Simulation summary

| formula | space group | case | lab value | method | remark | volume [Å³ per atom] |
|---|---|---|---|---|---|---|
| Sn3S4Se2 | C2/m | C2/m-type order, 44% pairs of dissimilar atoms | - | PBE+D3(BJ) | - | 23.5 |
| TlYS2 | R-3m | - | - | MACE-MPA-0 (machine-learned potential) | - | 26.6 |
| HfO2 | Pca21 | - | HfO2 (P21/c): volume = 11.53 Å³/atom (diffraction) | DFT (PBE) | - | 11.4 |
| InBPAs | R3m | - | - | PET-OMat-S (machine-learned potential) | - | 19.9 |
| Nb2V2CN3 | Imm2 | - | - | DFT (PBEsol) | - | 9.7 |
| AlB3N4 | C2/m | - | - | r2SCAN+rVV10 | - | 8.9 |
| HfPtSe4 | P2/m | - | - | PBE+D3(BJ) | - | 22.5 |
| MnCo7 | P4/mmm | +2.4% biaxial strain in the (001) plane | - | DFT (PBEsol) | - | 10.6 |
| Pb2AsVO6 | Pmm2 | - | - | DFT (PBEsol) | - | 13.7 |
| CuAuO2 | R-3m | external pressure of 4 GPa | - | DFT (PBE) | - | 11.9 |
| ScPb2PS6 | Fm-3m | - | - | PET-MAD-S 1.6 (machine-learned potential) | - | 21.2 |
| B2 WMo | Pm-3m | - | - | vdW-DF-C09 | - | 15.6 |
| InGa2P3 | P3m1 | biaxially strained by -2.4% in the (11-20) plane | - | DFT (PBE) | - | 21.9 |
| Cd2C | Fm-3m | - | - | DFT (PBEsol) | - | 16.0 |
| InGaAl2O6 | R3 | +4.5% [1-100] uniaxial strain | - | DFT (PBE) | - | 10.3 |
| CuInO2 | P4mm | - | CuInO2 (R-3m): volume = 13.60 Å³/atom (diffraction) | DFT (PBEsol) | doubtful | 11.8 |
| HfZr2CN2 | P3m1 | - | - | PET-OMAD-S (machine-learned potential) | - | 12.0 |
| RuMn | Pm-3m | - | - | PET-OMat-S (machine-learned potential) | - | 13.4 |
| Li3FeN2 | Ibam | +0.5% uniaxial strain along [010] | - | DFT (PBEsol) | - | 8.6 |
| CrNbN2 | P3m1 | - | - | DFT (PBE) | - | 11.8 |
| Na3PO4 | I-42m | - | - | r2SCAN meta-GGA | - | 13.5 |
| CdZn5S3Se3 | Cm | +3% biaxial strain in the (100) plane | - | PET-OMat-S (machine-learned potential) | - | 23.8 |
| InAl3O6 | R3 | - | - | DFT (PBEsol) | - | 9.5 |
| InBr3 | P63/m | - | InBr3 (C2/m): volume = 30.33 Å³/atom (diffraction) | BLYP | doubtful: it relaxed to a cell whose proportions differ from the given one's by over 8% | 48.4 |
| La2MnFeO6 | P4/mmm | - | - | DFT (PBE) | - | 11.7 |
| Ni4SiGe3 | Pm | - | - | r2SCAN meta-GGA | - | 13.0 |
| SnGe2Te3 | Cm | - | - | DFT (PBE) | - | 30.3 |
| Ti2CGe MAX phase | P63/mmc | - | - | DFT (PBEsol) | - | 13.0 |
| Bi2RuFeO6 | C2/m | - | - | PET-OMat-S (machine-learned potential) | - | 12.9 |
| W2Mo2S7Se | Pm | - | - | r2SCAN+D3(BJ) | - | 18.2 |
| SnMgTe2 | P-6m2 | external pressure of 4 GPa | - | rev-vdW-DF2 | - | 34.0 |
| layered perovskite Sr2RuO4 | I4/mmm | - | volume = 13.64 Å³/atom (diffraction) | SevenNet-l3i5 (machine-learned potential) | - | 14.1 |